{"compound": "tetragonal Pd9Si2Sb", "space_group": "No. 123", "method": "DFT (r2SCAN)", "enthalpy of formation [eV per atom]": -0.4}
{"compound": "orthorhombic ZrTaSi", "space_group": "No. 62", "method": "DFT (r2SCAN)", "enthalpy of formation [eV per atom]": -0.8}
{"compound": "orthorhombic La3AsS6", "space_group": "No. 36", "method": "r²SCAN+rVV10", "enthalpy of formation [eV per atom]": -1.9}
{"compound": "cubic Rb2LiGaBr6", "space_group": "No. 225", "method": "r²SCAN+rVV10", "enthalpy of formation [eV per atom]": -1.5}
{"compound": "monoclinic SrSiN2", "space_group": "No. 15", "method": "DFT (r2SCAN)", "enthalpy of formation [eV per atom]": -1.4}
{"compound": "monoclinic NaNS2O4F2", "space_group": "No. 14", "method": "DFT (r2SCAN)", "enthalpy of formation [eV per atom]": -1.4}
{"compound": "Zn7Al3", "space_group": "C2/m", "method": "DFT (r2SCAN)", "enthalpy of formation [eV per atom]": 0.0}
{"compound": "cubic Fe4BiAs12", "space_group": "No. 204", "method": "DFT (r2SCAN)", "enthalpy of formation [eV per atom]": 0.0}
{"compound": "Fe8Si", "space_group": "I4/mmm", "method": "DFT (r2SCAN)", "enthalpy of formation [eV per atom]": 0.0}
{"compound": "orthorhombic Ba3SiSe5", "space_group": "No. 62", "method": "r²SCAN+rVV10", "enthalpy of formation [eV per atom]": -1.9}
{"compound": "trigonal CsNaSnBr6", "space_group": "No. 149", "method": "r²SCAN+rVV10", "enthalpy of formation [eV per atom]": -1.3}
{"compound": "hexagonal TiFe6P4", "space_group": "No. 187", "method": "DFT (r2SCAN)", "enthalpy of formation [eV per atom]": -0.5}
{"compound": "orthorhombic LuNi", "space_group": "No. 62", "method": "DFT (r2SCAN)", "enthalpy of formation [eV per atom]": -0.5, "measured": "formation enthalpy = -95 kJ/mol (give or take 0.023, by high-temperature direct synthesis calorimetry)"}
{"compound": "NiPdAlF6", "space_group": "C2/c", "method": "r²SCAN+U", "enthalpy of formation [eV per atom]": -2.6}
{"compound": "orthorhombic BaLa2ScO5", "space_group": "No. 71", "method": "DFT (r2SCAN)", "enthalpy of formation [eV per atom]": -3.4}
{"compound": "monoclinic Tl2Cu2Hf3Se8", "space_group": "No. 12", "method": "r²SCAN+rVV10", "enthalpy of formation [eV per atom]": -1.1}
{"compound": "Sc4Zr5", "space_group": "I4/mmm", "method": "DFT (r2SCAN)", "enthalpy of formation [eV per atom]": 0.1}
{"compound": "rhombohedral K3PbIrO6", "space_group": "No. 167", "method": "DFT (r2SCAN)", "enthalpy of formation [eV per atom]": -1.3}
{"compound": "monoclinic BaPd4Ge", "space_group": "No. 12", "method": "DFT (r2SCAN)", "enthalpy of formation [eV per atom]": -0.5}
{"compound": "monoclinic HgAs2", "space_group": "No. 12", "method": "r²SCAN+rVV10", "enthalpy of formation [eV per atom]": 0.0}
{"compound": "orthorhombic Ti5TaRu6", "space_group": "No. 71", "method": "DFT (r2SCAN)", "enthalpy of formation [eV per atom]": -0.8}
{"compound": "trigonal Sr2MgNiSn6", "space_group": "No. 164", "method": "DFT (r2SCAN)", "enthalpy of formation [eV per atom]": -0.3}
{"compound": "monoclinic NaCuS4O14", "space_group": "No. 14", "method": "DFT (r2SCAN)", "enthalpy of formation [eV per atom]": -1.3}
{"compound": "TiCuGaAl", "space_group": "Pmmm", "method": "DFT (r2SCAN)", "enthalpy of formation [eV per atom]": -0.4}